yttrium scandium indium nitride (Y₄Sc₃InN₈) in R3m, neutral vacancy on the nitrogen sublattice (site 1 of 8), 48-atom cell by HSE06 → computed largest energy gap near the Fermi level 0.776 eV, computed ε(lowest unoccupied) − ε(highest occupied) 0.000 eV
α-cristobalite BeF₂, neutral vacancy on the fluorine sublattice, 48-atom cell by DSH → computed largest energy gap near the Fermi level 7.815 eV, computed ε(lowest unoccupied) − ε(highest occupied) 6.701 eV, total magnetization of the cell 1 μB, largest atomic spin magnetic moment 0.062 μB
Bi5 Sb1 Se2 Te7 in P1, neutral bismuth interstitial, 30-atom cell by TASK → computed largest energy gap near the Fermi level 0.358 eV, computed ε(lowest unoccupied) − ε(highest occupied) 0.000 eV
Mn1 O6 Pb1 Po1 in P312, neutral lead interstitial, 27-atom cell by TM → computed largest energy gap near the Fermi level 0.263 eV, computed ε(lowest unoccupied) − ε(highest occupied) 0.178 eV
sodium lithium bismuth bromide (NaLi₂BiBr₆) in R3 by HSE06 → computed largest energy gap near the Fermi level 4.192 eV, computed ε(lowest unoccupied) − ε(highest occupied) 4.192 eV
Cu1 In1 O3 S1 Sr2 in P4/nmm, potassium incorporated on the strontium sublattice (4-fold site), 1 in 8 by vdW-DF2 → computed largest energy gap near the Fermi level 1.175 eV, computed ε(lowest unoccupied) − ε(highest occupied) 0.000 eV; vs experiment: undoped Cu1 In1 O3 S1 Sr2 (P4/nmm): band gap = 2.29 eV (powder, diffuse reflectance)
Na2BeS2 in C2/c, P substituting for S, 1 in 12 by r2SCAN → computed largest energy gap near the Fermi level 2.782 eV, computed ε(lowest unoccupied) − ε(highest occupied) 1.008 eV
MgCd7Te8 in R3m, Se substituting for Te (site 2 of 8), 1 in 24 by HSE06 → computed largest energy gap near the Fermi level 1.583 eV, computed ε(lowest unoccupied) − ε(highest occupied) 1.583 eV
barium strontium gold oxide (Ba₄SrAu₂O₈) in I4/mmm by HSE06 → computed largest energy gap near the Fermi level 2.795 eV, computed ε(lowest unoccupied) − ε(highest occupied) 2.795 eV
lithium lanthanum iron oxide (LiLa₂FeO₆) in R3̄ by B1WC (remark: not the ground state) → computed largest energy gap near the Fermi level 2.137 eV, computed ε(lowest unoccupied) − ε(highest occupied) 2.137 eV, largest atomic spin magnetic moment 2.563 μB
potassium tantalum oxide (KTaO₃) in C2/m, neutral vacancy on the potassium sublattice, 30-atom cell by HSE06 → computed largest energy gap near the Fermi level 2.850 eV, computed ε(lowest unoccupied) − ε(highest occupied) 2.443 eV, total magnetization of the cell 1 μB, largest atomic spin magnetic moment 0.494 μB; vs experiment: undoped KTaO3 (Pm-3m): band gap = 3.5 eV (powder, diffuse reflectance)
wolframite-type NiMoO₄ in P2/c, hafnium incorporated on the nickel sublattice, 1 in 4 by HSE06 (remark: not the ground state; doubtful) → computed largest energy gap near the Fermi level 1.674 eV, computed ε(lowest unoccupied) − ε(highest occupied) 0.641 eV, total magnetization of the cell 4 μB, largest atomic spin magnetic moment 1.700 μB; vs experiment: undoped NiMoO4 (P2/c): band gap = 1.7 eV (polycrystal, 295 K, optical reflectance edge)
Al8 As3 Sb5 in Pm by HSE06 → computed largest energy gap near the Fermi level 1.403 eV, computed ε(lowest unoccupied) − ε(highest occupied) 1.403 eV
delafossite CuAlO₂ in R3̄m, rhenium incorporated on the copper sublattice, 1 in 16 by DD-RSH-CAM (remark: doubtful) → computed largest energy gap near the Fermi level 1.399 eV, computed ε(lowest unoccupied) − ε(highest occupied) 1.399 eV
indium gallium phosphide (In₅GaP₆) in P2, arsenic incorporated on the phosphorus sublattice (next to 1 Ga and 3 In), 1 in 12 by DD-RSH-CAM → computed largest energy gap near the Fermi level 1.416 eV, computed ε(lowest unoccupied) − ε(highest occupied) 1.416 eV
KMgH₉C₂O₁₀ in P1̄, neutral vacancy on the oxygen sublattice (site 4 of 5), 46-atom cell by DD-r2SCANH → computed largest energy gap near the Fermi level 8.010 eV, computed ε(lowest unoccupied) − ε(highest occupied) 8.010 eV
Hf3 Se5 Te3 Zr1 in P1 by HISS → computed largest energy gap near the Fermi level 0.257 eV, computed ε(lowest unoccupied) − ε(highest occupied) 0.257 eV
U3O8 in Cmcm by HSE06 (remark: doubtful) → computed largest energy gap near the Fermi level 2.224 eV; vs experiment: U3O8 (Amm2): band gap = 1.89 eV (film, UV-vis spectroscopy)
Au1 La1 S1 Te1 in Pbcm, iodine incorporated on the sulfur sublattice, 1 in 8 by TM → computed largest energy gap near the Fermi level 0.799 eV, computed ε(lowest unoccupied) − ε(highest occupied) 0.000 eV
Mg3Cd2Zn3O8 in Pm, neutral Mg vacancy (site 3 of 3), 32-atom cell by HISS (remark: doubtful) → computed largest energy gap near the Fermi level 1.547 eV
In1 Li1 O7 P2 in P2₁, sodium incorporated on the lithium sublattice, 1 in 6 by PBEsol (remark: doubtful: the cell isn't fully relaxed) → computed largest energy gap near the Fermi level 4.163 eV, computed ε(lowest unoccupied) − ε(highest occupied) 4.163 eV
yttrium scandium gallium nitride (Y₂Sc₃GaN₆) in C2/m, neutral interstitial oxygen atom, 36-atom cell by LDA → computed largest energy gap near the Fermi level 0.730 eV, computed ε(lowest unoccupied) − ε(highest occupied) 0.730 eV
lead zirconium titanium oxide (Pb₂ZrTiO₆) in R3m, antimony incorporated on the lead sublattice (site 2 of 2), 1 in 8 by HSE06 → computed largest energy gap near the Fermi level 3.551 eV, computed ε(lowest unoccupied) − ε(highest occupied) 0.000 eV, total magnetization of the cell 1 μB, largest atomic spin magnetic moment 0.201 μB
S3 Se2 Te1 Zn6 in Cm, neutral tellurium interstitial, 36-atom cell by r2SCAN → computed largest energy gap near the Fermi level 1.445 eV, computed ε(lowest unoccupied) − ε(highest occupied) 1.445 eV
Al4 As3 P1 in Pm, neutral vacancy on the arsenic sublattice (site 3 of 3), 32-atom cell by TASK → computed largest energy gap near the Fermi level 1.026 eV, computed ε(lowest unoccupied) − ε(highest occupied) 0.799 eV
Ba2SrCaS4 in P2/m, Se substituting for S (next to 3 Ba, 2 Ca and 1 Sr), 25% Se by HLE16 → computed largest energy gap near the Fermi level 3.387 eV, computed ε(lowest unoccupied) − ε(highest occupied) 3.387 eV
Zn6SSe5 in Pmm2 by GW (G0W0@r2SCAN) → computed largest energy gap near the Fermi level 2.612 eV, computed ε(lowest unoccupied) − ε(highest occupied) 2.612 eV
HfPt2S3Se3 in P3m1, Te substituting for Se (site 2 of 3), 1 in 12 by HSEsol → computed largest energy gap near the Fermi level 0.479 eV, computed ε(lowest unoccupied) − ε(highest occupied) 0.479 eV
NaNb3O8 in Pmmn, Hf substituting for Nb (4-fold site), 1 in 12 by r2SCAN+D3(BJ) → computed largest energy gap near the Fermi level 2.473 eV, computed ε(lowest unoccupied) − ε(highest occupied) 0.429 eV
cubic double perovskite Sr₂AlNbO₆ by MGGAC → computed largest energy gap near the Fermi level 3.616 eV, computed ε(lowest unoccupied) − ε(highest occupied) 3.616 eV
magnesium nickel oxide (Mg₆NiO₈) in Fm3̄m, neutral nickel-on-magnesium antisite defect, 30-atom cell by HSE06 (remark: doubtful) → computed largest energy gap near the Fermi level 2.541 eV
Y3CuSiSe7 in P63, Sb substituting for Se (site 2 of 3), 1 in 14 by HSE06 → computed largest energy gap near the Fermi level 1.660 eV, computed ε(lowest unoccupied) − ε(highest occupied) 0.000 eV